First-principles data

Compound  Symmetry  experimental value  Method  Result
orthorhombic Sr₂Cr₂F₁₀·H₂O  Cmce, orthorhombic  volume = 12.13 Å³/atom (295 K, diffraction)  r²SCAN+U  volume 12.1 Å³ per atom
molysite (iron(III) chloride)  R3̄, rhombohedral  -  r²SCAN+U+rVV10  elastic constant (C15) -1.0 GPa
monoclinic Cu₃O₂(BO₃)  P2₁/c, monoclinic  -  r2SCAN  elastic constant (C11) 77.5 GPa; elastic constant (C12) 48.9 GPa; elastic constant (C13) 57.5 GPa; elastic constant (C22) 302 GPa; elastic constant (C23) 59.2 GPa; elastic constant (C33) 219 GPa
tetragonal LaRhSi  P4/nmm, tetragonal  -  r2SCAN  formation energy -1.00 eV per atom
vacancy-ordered double perovskite rubidium hexabromopalladate  Fm3̄m, cubic  -  r²SCAN+rVV10  elastic constant (C11) 27.4 GPa; elastic constant (C12) 14.5 GPa; elastic constant (C44) 12.5 GPa
C4H5F2NO2  P21/c  -  r²SCAN+rVV10  elastic constant (C11) 35.2 GPa; elastic constant (C12) 14.9 GPa; elastic constant (C13) 8.7 GPa; elastic constant (C22) 23.4 GPa; elastic constant (C23) 9.7 GPa; elastic constant (C33) 26.1 GPa
Mg2Ni3Sn  R-3m  -  r2SCAN  mean Bader charge (Mg) 1.58 e; mean Bader charge (Ni) -0.87 e; mean Bader charge (Sn) -0.54 e
C14H18N4O2S2Si  C2  -  r²SCAN with spin–orbit coupling  r2SCAN gap with the coupling 2.74 eV
Pr2O2Se  P-3m1  -  r2SCAN  mean electron effective mass 0.64 electron masses
cubic Ra₂AgIO₆  Fm3̄m, cubic  -  r²SCAN shifted to the HSE06 gap  refractive index at long wavelengths 2.06; electronic permittivity 4.25; refractive index at 589 nm 2.16; onset of direct absorption at 1 per μm 2.38 eV; calculated onset above band gap 0.56 eV; onset of direct absorption at 10 per μm 3.70 eV
triclinic C₂₀H₁₆Cu₂N₄O₂₁V₈  P1̄, triclinic  -  r²SCAN+rVV10  elastic constant (C11) 51.5 GPa; elastic constant (C12) 14.4 GPa; elastic constant (C13) 14.6 GPa; elastic constant (C22) 31.7 GPa; elastic constant (C23) 11.3 GPa; elastic constant (C33) 71.3 GPa
monoclinic Li₄MgTeO₆  C2, monoclinic  -  r2SCAN  distance to the next valence band 0.02 eV